crystal & space group & system & method & remark & result & experiment \\
\hline
ZrS & P4/nmm & +2% uniaxial strain along [100] & DFT (PBEsol) & - & volume per atom 17.4 Å³/atom & unstrained ZrS (P4/nmm): volume 19.88 Å³/atom (diffraction) \\
monoclinic MnReB8 & P2/m & with the lattice vectors of MnFeB8 & HSEsol & - & average DOS within approximately ±0.2 eV of the Fermi level 0.122 states/eV per atom; spin polarisation near the Fermi level -16.27 %; largest atomic spin magnetic moment 0.680 μ_B & - \\
rhombohedral BTl3Al3Sb7 & R3m & - & MS0 & - & average DOS within approximately ±0.4 eV of the Fermi level 0.111 states/eV per atom & - \\
K2CdTiO4 & I-4 & - & DD-RSH-CAM & - & computed direct band gap 6.825 eV & - \\
tetragonal Gd3TiO & P-4m2 & - & DFT (r2SCAN) & doubtful & C44 51.25 GPa; highest zone-center phonon frequency of the computed cell 358.7 cm^-1; polycrystalline Poisson's ratio ν (Hill average) 0.262; polycrystalline longitudinal sound velocity 4.004 km s⁻¹; transverse wave speed cT in a polycrystalline solid 2.275 km s⁻¹; elastic Debye temperature θD 265.7 K & - \\
β-mercury(II) sulfide & - & - & AM05 & - & volume per atom 26.2 Å³/atom & volume 25.05 Å³/atom (diffraction) \\
monoclinic C2MgN2Se2 & P2_1/c & at 3 GPa & HSE12s & - & computed direct band gap 3.864 eV & - \\
rhombohedral Sc2InS & R3m & - & optB88-vdW & - & average DOS within approximately ±0.2 eV of the Fermi level 0.599 states/eV per atom; Fermi-surface average of vF 3.389 10⁵ m/s & - \\
La3Y2LuO9 & P3m1 & -0.75% biaxial strain in the (10-10) plane & CHGNet 0.3.0 (machine-learned potential) & - & energy relative to the unstrained structure 0.084 meV atom⁻¹; average of the two in-plane principal stresses (tension taken as positive) -0.216 GPa & - \\
hexagonal KScS2 & P6_3/mmc & - & r2SCAN+D3(BJ)+SOC & - & hole effective mass (harmonic mean over directions) 0.596 m₀ & - \\
rhombohedral Hf3Si4C7 & R3m & - & DFT (PBEsol) & - & ΔEf -0.08 eV atom⁻¹ & - \\
monoclinic Rb2SrZn2S4 & C2/m & - & PET-MAD-S 1.6 (machine-learned potential) & - & volume per atom 26.7 Å³/atom & - \\
hcp aluminium & P6_3/mmc & at 5 GPa & DFT (LDA) & doubtful: it includes the strain energy of another functional's geometry & enthalpy difference with respect to bcc -74.22 meV atom⁻¹ & - \\
tetragonal CdSn2S3 & I4/mmm & I4mm-ordered & hybrid DFT (HSE06) & - & computed electronic band gap 0.00 eV & - \\
rhombohedral Sc2FeCo3 & R-3m & -0.8% (0001) biaxial strain & hybrid DFT (HSE06) & - & computed electronic band gap 0.00 eV & - \\
orthorhombic Au4AgSn & Cmmm & - & hybrid DFT (HSE06) & doubtful: the k-mesh, or the interpolation on it, may be too coarse & average DOS within approximately ±0.2 eV of the Fermi level 0.222 states/eV per atom & - \\